WC-type niobium mononitride (space group No. 187), -1.6% biaxial strain in the (10-10) plane
functional: GGA-PBE
remark: without LO-TO splitting
highest-frequency Γ mode without LO–TO splitting: 557 cm^-1

tetragonal perovskite SRO (space group No. 140), -2.4% biaxial strain in the (001) plane
functional: GGA-PBE
maximum atom-resolved spin moment: 1.270 μB
direction-averaged in-plane stress σip (positive for tension): -6.974 GPa
observed: unstrained SrRuO3 (Pnma): ordered moment = 1.4 μB (for Ru, neutron powder diffraction)

FeNbB (space group No. 189)
functional: MACE-MPA-0 (machine-learned potential)
ΔEf: -0.56 eV/atom

Cs2Ti3MnO9 (space group C2/m)
functional: r²SCAN
net magnetization: 0.00 Bohr magnetons per atom

SiO2 (space group C2221)
functional: r²SCAN
CBM effective mass: 0.55 m_0
observed: SiO2 (amorphous): electron mass = 0.5 m_e (film, tunnelling effective mass, thermally grown thin oxide, Fowler-Nordheim tunnelling)

In2GaPAs2 (space group No. 119)
functional: PBE+D3(BJ)
remark: doubtful: so small a gap may close between the k-points
calculated energy gap: 0.07 eV

Ga6SbPS4 (space group No. 12)
functional: GGA-PBEsol
ΔEf: -0.40 eV/atom

ordered Ga0.5In0.5N (space group No. 129)
functional: GGA-PBEsol
remark: doubtful: it includes the strain energy of another functional's geometry
ΔEf: 0.05 eV/atom

PbGe7 (space group Pmm2)
functional: MACE-MPA-0 (machine-learned potential)
volume per atom: 25.4 A^3/atom

ordered InP0.2As0.4Sb0.4 (space group No. 44)
functional: GGA-PBE
ΔEf: -0.17 eV/atom

GeSb2S4, 2D slab
functional: PET-OMat-S (machine-learned potential)
frequency of the lowest Γ-point optical mode (negative values denote imaginary frequencies): 32.94 cm^-1

PAsO4 (space group No. 62), -3% biaxial strain in the (100) plane
functional: LDA
volume per atom: 11.3 A^3/atom
observed: unstrained PAsO4 (Pnma): volume = 12.71 Å³/atom (diffraction)